First-principles data

r²SCAN gives the Ti-Zn-Sn compound Ti2Zn3Sn [P-62m, No. 189] a volume of 17.5 Å³/atom. r2SCANh predicts that KNaNdO5Ta [P4/nmm, No. 129] has a volume of 15.0 Å³/atom. r²SCAN gives the lithium zirconium tantalum nitride Li2Zr2TaN5 [C2/m, No. 12] a volume of 11.3 Å³/atom. r2SCAN+rVV10 gives AlNi4PSe4 [P-3m1, No. 164] a volume of 17.4 Å³/atom. r2SCAN+rVV10 predicts that P2Se7W [P-1, No. 2] has a volume of 25.0 Å³/atom. r²SCAN gives IrLi2Se5Te [P-1, No. 2] a volume of 22.5 Å³/atom. r²SCAN gives Y2Ti2Si3 [Pnma] (no spin) a volume of 19.1 Å³/atom. r²SCAN gives monazite-type calcium selenate [P21/c, No. 14] a volume of 13.1 Å³/atom. r2SCAN+U gives TiVO4 [Amm2] a volume of 10.2 Å³/atom. r2SCAN+rVV10 predicts that FSb2W [P-1, No. 2] has a volume of 22.6 Å³/atom. HSE predicts that orthorhombic O3VY has a volume of 11.2 Å³/atom. Experiment gives O3VY (Pnma) a volume of 11.14 Å³/atom (diffraction). r2SCAN+rVV10 predicts that the barium tungsten oxide BaW2O7 [P21/c, No. 14] has a volume of 13.3 Å³/atom. r2SCAN+rVV10 predicts that Ir2MoO7 [P21] has a volume of 11.0 Å³/atom. r2SCAN+rVV10 gives the bismuth chromium sulfide Bi2CrS4 [C2/m, No. 12] a volume of 24.6 Å³/atom. r2SCAN+rVV10 gives the bismuth selenide Bi4Se5 [P21/m, No. 11] a volume of 29.6 Å³/atom. r²SCAN predicts that the tantalum molybdenum carbide TaMo2C2 [P-3m1, No. 164] has a volume of 11.9 Å³/atom. r²SCAN gives the chromium gallium germanide Cr4Ga17Ge4 [I4/m, No. 87] a volume of 17.3 Å³/atom. r²SCAN predicts that BNiSe7Y3 [P63, No. 173] has a volume of 22.0 Å³/atom. r2SCAN+rVV10 predicts that AgCu2AsS4 [I-42m] has a volume of 19.2 Å³/atom. r²SCAN predicts that strontium oxide (SrO) [Pa-3, No. 205] has a volume of 19.7 Å³/atom. Experiment gives SrO (Fm-3m) a volume of 14.99 Å³/atom (diffraction). r²SCAN gives the silver palladium gallium oxide Ag3PdGaO4 [P21/m, No. 11] (ISPIN = 1) a volume of 13.0 Å³/atom. r²SCAN predicts that N5SiW3 [P-6m2, No. 187] has a volume of 10.0 Å³/atom. r2SCAN+U+rVV10 gives O4SbSeV [P1, No. 1] a volume of 13.9 Å³/atom. r²SCAN gives ordered Sn0.7Ge0.3 [P1, No. 1] a volume of 31.3 Å³/atom.